Computed values

Crystal; Symmetry; Case; Functional; Volume [Å³/atom]; experimental value
Tb3Cu20Sb11; F-43m, cubic; -; r2SCAN; 17.6; -
iron(II,III) oxide; Imma, orthorhombic; -; r2SCAN+U; 10.7; Fe3O4 (Fd-3m): volume = 10.57 Å³/atom (diffraction)
YScZr8N10; P4/m, tetragonal; -; r2SCAN; 12.2; -
Sb2Se2S; Pnma, orthorhombic; -; r2SCAN+rVV10; 27.2; -
Zr15ReO32; P1; -; r2SCAN; 11.8; -
α-lithium gallate; -; -; r2SCAN; 8.8; LiGaO2 (Pna21): volume = 10.75 Å³/atom (diffraction)
NaUCl6; C2/m, monoclinic; -; r2SCAN+rVV10; 28.4; -
Th7Os3; P6_3mc, hexagonal; -; r2SCAN; 27.6; -
Nb5Cu; P4/mmm; -; r2SCAN; 17.0; -
SrRh2Al3; Cmcm, orthorhombic; -; r2SCAN; 18.9; -
KTiIO6; P312, trigonal; -; r2SCAN; 15.2; -
Hf7TiO16; P1, triclinic; -; HSE06; 11.1; -
Rb16CuHg7F32; Pmmm; -; r2SCAN0; 19.8; -
VSi; Fm-3m, cubic; no spin; r2SCAN; 14.4; -
LaZrSbO6; P312; -; r2SCAN; 14.5; -
Tb4Ir7Ge6; Im-3m, cubic; -; r2SCAN; 17.2; -